DFT results

[DFT (PBE)] Ta2AsP (P-6m2), +1% uniaxial strain along [11-20]: electronic density of states near the Fermi level (within about 0.2 eV) = 0.161 states/eV per atom
[AM05] wurtzite AlP (P6₃mc, hexagonal): cell volume per atom = 21 Å³/atom
[PBE+D3] Sb₂S (P4/nmm, tetragonal), at the lattice parameters of Sb₂Se: electronic density of states near the Fermi level (within about 0.2 eV) = 0.610 states/eV per atom
[DFT (PBE)] ScPb₂NbO₆ (Pmm2, orthorhombic), [010] axis strained uniaxially by +0.8%: theoretical direct band gap = 2.385 eV [experiment: unstrained ScPb2NbO6 (alloy, Pm-3m): band gap = 3.2 eV (optical absorption edge)]
[PET-OMAD-S+D3(BJ) (machine-learned potential)] GaAlSb₂ (R3m, rhombohedral), -3% equibiaxial strain in (0001), other strain components zero: strain energy per atom = 22.15 meV atom⁻¹, average in-plane stress (σxx + σyy)/2 (tensile > 0) = -4.523 GPa
[DFT (PBE)] W₃MoSe₅Te₃ (Pm, monoclinic), shear strain of +1.8% between the [010] and [001] directions (remark: doubtful): average electron effective mass = 0.55 m_0
[DFT (PBE)] Ti₂Si₃C₅ (R3m, rhombohedral): bulk modulus = 185 GPa
[PBE+D3(BJ)] AlB₅P₆ (Amm2, orthorhombic), under an applied pressure of 6 GPa: lattice parameter along the a axis = 6.061 Å, unit cell dimension b = 3.241 Å, c-axis lattice parameter = 17.37 Å, calculated density = 2.598 g/cc, average distance from each atom to its closest neighbor = 1.865 Å, minimum first-shell coordination distance d_min of B = 1.768 Å
[GFN1-xTB (tight binding)] Bi₂Se (I4₁/amd, tetragonal), [001] axis strained uniaxially by +0.5%: strain energy per atom = 0.201 meV atom⁻¹, uniaxial stress σ (positive in tension) = 0.386 GPa
[PET-OMat-S (machine-learned potential)] Fe₂CoMn (P4/mmm, tetragonal): lowest optical-branch frequency at the BZ center (negative for an imaginary mode) = 198.1 cm-1
[DFT (PBEsol)] GaAlP2 (P3m1): lowest optical-branch frequency at the BZ center (negative for an imaginary mode) = 85.77 cm-1, mean high-frequency relative permittivity = 9.447
[HSE06@PBE] CaSrSn2O6 (P4/mmm), at 8 GPa: theoretical direct band gap = 4.078 eV
[DFT-LDA] β-InSe (P63/mmc): bulk modulus = 29 GPa [experiment: InSe (3-layer polytype, R3m): bulk modulus = 35 GPa (ultrasonic measurement)]
[r2SCAN meta-GGA] Co4N (Pm-3m): electronic density of states near the Fermi level (within about 0.2 eV) = 0.976 states/eV per atom, spin polarization near EF = -79.95 %, maximum atom-resolved spin moment = 2.091 Bohr magnetons [experiment: Co4N (Pm-3m): ordered moment = 1.43 μB (film, for Co, 300 K, XMCD)]
[DFT (PBE)] CoFe (Imma) (remark: doubtful: it includes the strain energy of another functional's geometry): relative energy E_rel (reference: R-3m ordering) = -0.145 meV atom⁻¹
[rVV10] W₃MoSe₈ (P-6m2, hexagonal): mh* (harmonic average over directions) = 0.961 m_0, Voigt–Reuss–Hill shear modulus = 33.08 GPa, Young's modulus (Voigt–Reuss–Hill average) = 81.59 GPa, elastic stiffness c11 = 172.2 GPa, elastic stiffness c12 = 38.79 GPa